Computed values

crystal  space group  case  measured  functional  result
A15 V3Ge  Pm-3n  silicon-for-germanium substitution, 1 out of 8  -  r²SCAN  a-axis lattice constant 4.729 Å; average bond length at the dopant site (12 nearest neighbors) 2.609 Å; per-atom volume change ΔV/V0 -0.430 %
W3VS4Se4  P-6m2  -  -  PBE+D3(BJ)  a-axis lattice constant 3.216 Å; c lattice constant 24.53 Å
Rh3Te4  C2/m  -  -  PBEsol  a-axis lattice constant 12.68 Å; unit cell dimension b 3.996 Å; c lattice constant 6.812 Å; mass density 9.070 g/cc; avg. NN distance rNN 2.628 Å; conventional unit-cell parameter β 119.7 °
MgCuF3  Pm-3m  -  -  PBEsol  a-axis lattice constant 3.850 Å; mass density 4.216 g/cc; avg. NN distance rNN 2.084 Å; mean Cu–neighbor distance (12 nearest neighbors) 2.722 Å
HfSn2S5Se  P3m1  bromine-for-selenium substitution, 1 out of 4  -  PBE+D3(BJ)  a-axis lattice constant 3.675 Å; c lattice constant 17.66 Å; average bond length at the dopant site (3 nearest neighbors) 2.860 Å; per-atom volume change ΔV/V0 0.679 %
SrAg2Ge2  I4/mmm  -  a = 4.45, c = 10.85 Å (ThCr2Si2 type)  r²SCAN  a-axis lattice constant 4.459 Å; c lattice constant 10.80 Å
MgZn3O4  I-42m  -  -  PBEsol  a-axis lattice constant 4.553 Å; c lattice constant 9.099 Å
MnP-type PtSi  -  -  a = 5.595, b = 3.603, c = 5.932 Å (diffraction, on the paper's own axes)  PBEsol  a-axis lattice constant 5.559 Å; unit cell dimension b 3.624 Å; c lattice constant 5.910 Å
BC2N  P2221  phosphorus-for-nitrogen substitution, doped at 1 in 8, biaxially strained by -0.8% in the (010) plane  -  PBEsol  a-axis lattice constant 3.553 Å; unit cell dimension b 3.719 Å; c lattice constant 3.559 Å; average bond length at the dopant site (4 nearest neighbors) 1.751 Å; per-atom volume change ΔV/V0 2.222 %
Ga3PAs2  P3m1  biaxial ε∥ = -0.75% in (0001) ∥ {111}_cubic  -  PBE  a-axis lattice constant 3.975 Å; c lattice constant 9.841 Å
In3GaSe3S  P3m1  -  -  PBE+D3(BJ)  a-axis lattice constant 3.922 Å; c lattice constant 16.55 Å
Ge3Si3N8  Cc  Al substituting for Ge (site 1 of 3), 1 in 6  -  PBE  a-axis lattice constant 8.110 Å; unit cell dimension b 13.97 Å; c lattice constant 5.801 Å; average bond length at the dopant site (4 nearest neighbors) 1.870 Å; per-atom volume change ΔV/V0 0.252 %